Computed values

We ran HSE06 hybrid DFT on defect chalcopyrite Hg<sub>2</sub>GeSe<sub>4</sub> [No. 82] and found that its theoretical least direct gap is 1.29 eV, its density is 6.84 g/cm³ and its energy above competing phases is 1 meV/atom. As measured, Hg2GeSe4 (I-4) has a band gap of 1.17 eV (powder, UV-vis diffuse reflectance) and a density of 7.2 g/cm³ (tetragonal, low-temperature modification, calculated from X-ray cell).
When monoclinic NaZrCl<sub>4</sub> (sodium zirconium chloride) [No. 10] is calculated with HSE06+D3, the theoretical least direct gap is 1.66 eV, the density is 3.01 g/cm³ and the energy above competing phases is 35 meV/atom.
When monoclinic Ge<sub>2</sub>Te<sub>3</sub>I<sub>4</sub> [No. 12] is calculated with HSE06 hybrid DFT, the theoretical least direct gap is 1.40 eV.
We ran HSE06 hybrid DFT on monoclinic LiInC<sub>2</sub>O<sub>6</sub> [No. 15] and found that its theoretical least direct gap is 5.80 eV, its density is 3.71 g/cm³ and its energy above competing phases is 38 meV/atom.
When K2ZnGeO4 [No. 82] is calculated with r2SCAN meta-GGA, the theoretical least direct gap is 3.54 eV.
We ran HSE06 hybrid DFT on half-Heusler LiZnAs [F-43m] and found that its theoretical least direct gap is 1.52 eV. Measurements on LiZnAs (F-43m) find a band gap of 1.51 eV.
We ran r2SCAN meta-GGA on K3Nb3MoO12 [R3m] and found that its theoretical least direct gap is 2.43 eV.
When Li2MgSiS4 [I-42m] is calculated with HSE06 hybrid DFT, the theoretical least direct gap is 4.53 eV.
We ran HSE06 hybrid DFT on spinel Sc<sub>2</sub>CdSe<sub>4</sub> and found that its theoretical least direct gap is 1.37 eV.
We ran HSE06 hybrid DFT on rhombohedral CaLi<sub>2</sub>TeI<sub>2</sub> [No. 160] and found that its theoretical least direct gap is 4.22 eV.
We ran HSE06 hybrid DFT on cubic intermetallic LiTiRhSn [No. 216] and found that its theoretical least direct gap is 2.08 eV.
We ran HSE06 hybrid DFT on rhombohedral CdClF [No. 166] and found that its theoretical least direct gap is 4.52 eV.